Computed values

* BeSnP2 (space group I-42d), (110) surface, 9.5 Å film: PBE IP 5.12 eV
* P1 Ru1 Zr1 (space group Pnma): r2SCAN+rVV10 V/N 15.2 Å3/atom
* Rh, (111) thin film, thickness ~11 Å, Ir replacing the outermost Rh atoms: PBEsol work function 5.64 eV
* HfTi7Si8 (space group Pm), Zr substituting for Ti (site 7 of 7), 1 in 14: SevenNet-l3i5 (machine-learned potential) ΔE_sub -0.02 eV
* In2GaP3 (space group P3m1), Ge substituting for In (site 2 of 2), 1 in 8: PBEsol ΔE_sub 0.93 eV
* Cl2 Cr1 O2 V1, two-dimensional (2D) nanosheet: PBEsol maximum local spin moment 2.876 μ_B
* InAl3N4 (space group P3m1), neutral In vacancy, 32-atom cell, from the pure elements: PBE (remark: doubtful: it includes the strain energy of another functional's geometry) defect formation enthalpy ΔH_f 4.81 eV
* Mg1 O2 Zn1(11-20) surface (space group P3m1), 4.9 Å thin film: BLYP electron affinity 3.20 eV
* Cu5 Ni2 (space group C2/m): PET-OMat-S (machine-learned potential) bulk modulus B_0 162 GPa
* O1 Sn1 (space group Pbcm), two-dimensional (2D) nanosheet, thickness 1 layer: rev-vdW-DF2 cleavage energy E_cl 0.33 J m⁻²
* Al4 Ga5 In1 Sb10 (space group Pm): PET-OMAD-S (machine-learned potential) bulk modulus B_0 47 GPa
* beta-Ga2O3 (space group C2/m), (110) surface, 9.0 Å film: PBE0@PBE (remark: doubtful: the cells may differ in a second way, such as a distortion that only some of them made, so their differences needn't come from the stated change) IP 8.60 eV
* Hf1 O4 Zr1(010) surface (space group Pc), 5.0 Å thin film: PBEsol IP 7.25 eV
* S1 Ti1, (11-20) thin film, thickness ~8 Å, O replacing the outermost S atoms: PBE work function 3.01 eV
* As1 La2 O8 Ta1 (space group Cm): PBEsol V/N 12.7 Å3/atom
* C1 Hf1 N2 Ti2 (space group Immm): PET-MAD-S 1.6 (machine-learned potential) V/N 10.5 Å3/atom
* In1 N2 Sc1(110) surface (space group P4/mmm), 4.5 Å thin film: PBE (remark: doubtful: it includes the strain energy of another functional's geometry) surface formation energy 0.80 J m⁻²
* CuPt-ordered GaAlAs2 (space group R3m), (11-20) surface, 10.2 Å film: PET-OMAD-S+D3(BJ) (machine-learned potential) surface formation energy 0.99 J m⁻²
* C2 N4 Si1 (space group Pn-3m): r2SCAN V/N 20.9 Å3/atom
* As2 Fe2 K1(101) surface (space group I4/mmm), 7.2 Å thin film: PBE work function 3.92 eV
* C1 Nb1 Ta1(11-20) surface (space group P3m1), 9.3 Å thin film: PBEsol work function 3.56 eV
* Mg3TeO6 (space group R-3): HSE06@PBE calculated band gap E_g 4.88 eV
* Al1 Ga4 P5 (space group R3m): PBEsol (remark: without LO-TO splitting) highest-frequency Γ mode without LO–TO splitting 450 cm^-1
* S1 Se1 W1 (space group R3m), two-dimensional (2D) nanosheet, thickness 1 layer: PBE+D3(BJ) calculated band gap E_g 1.79 eV [measured: S1 Se1 W1 (R3m): optical gap 1.84 eV (film, 1 layer, photoluminescence band centre)]